When B2 NiGa (space group Pm-3m) is calculated with r2SCAN meta-GGA, the ΔH_f is -0.4 eV atom⁻¹. Experimentally, it has a formation enthalpy of -89.81 kJ/mol (powder, 298 K, direct synthesis calorimetry).

When the tetragonal RhAuZn2(111) surface (space group P4/mmm) is calculated with the study of adsorption in HSE06 (starting from r²SCAN's structures), the DFT-HSE06 adsorption energy of atomic carbon is 4.21 eV, the energy of adsorption of CH3 from the Heyd–Scuseria–Ernzerhof (HSE06) functional is 0.82 eV and the HSE06-calculated ΔE_C* − ΔE_CH3* is 3.40 eV.

We ran r2SCAN meta-GGA on rhombohedral Ba3La4O9 (space group R3) and found that its computed electronic band gap is 3.3 eV.

We ran r²SCAN+rVV10 on orthorhombic La3C4Cl (space group Immm) and found that its computed electronic band gap is 0.0 eV.

When cubic LiTl2AlF6 (space group Fm-3m) is calculated with r²SCAN+rVV10, the calculated density is 7.01 g/cc, the decomposition energy ΔE_d (compound minus competing phases) is 19 meV atom⁻¹ and the cohesive energy of the solid is 4.54 eV atom⁻¹.

We ran VASP (PBEsol with hybrid band edges) on Li-doped CuBr (10^15 cm⁻³) grown at 150 °C with an anion share of 1 (remark: a lower limit) and found that its log10 of the solubility limit in cm⁻³ is 21.50.

When trigonal Ba2PtH (space group P3m1) is calculated with r²SCAN+rVV10, the calculated density is 6.15 g/cc, the decomposition energy ΔE_d (compound minus competing phases) is 112 meV atom⁻¹, the cohesive energy of the solid is 3.83 eV atom⁻¹ and the DOS at E_F is 0.76 per eV per atom.

When 4H-SiC, doped with 10^19.5 cm⁻³ Al and 10^19.5 cm⁻³ Sn, grown at 2175 °C with anion share 0.5 is calculated with VASP (PBEsol), the log₁₀(p/cm⁻³) is 18.75, the log10 of the solubility limit in cm⁻³ is 20.61 and the dopant supersaturation is 1.13 eV.

We ran PBE surface energies in the Wulff construction on crystalline ScBe (B2) at Be-richness level 0.2 and found that its share of {100} facets is 56.4 %.

We ran HSE (32% exact exchange) on Al48N48:Se at a strain of +1.25% and found that its energy referenced to the fully relaxed bulk binaries is 0 meV per cation.

When orthorhombic KThPt2 (space group Pmmn) is calculated with r2SCAN meta-GGA, the calculated density is 10.18 g/cc, the decomposition energy ΔE_d (compound minus competing phases) is 158 meV atom⁻¹, the cohesive energy of the solid is 5.37 eV atom⁻¹ and the DOS at E_F is 0.39 per eV per atom.

We ran r2SCAN meta-GGA on triclinic Ca18CrS19 (space group P-1) (remark: the magnetic order is undecided) and found that its net magnetization is 0.1 μ_B/atom.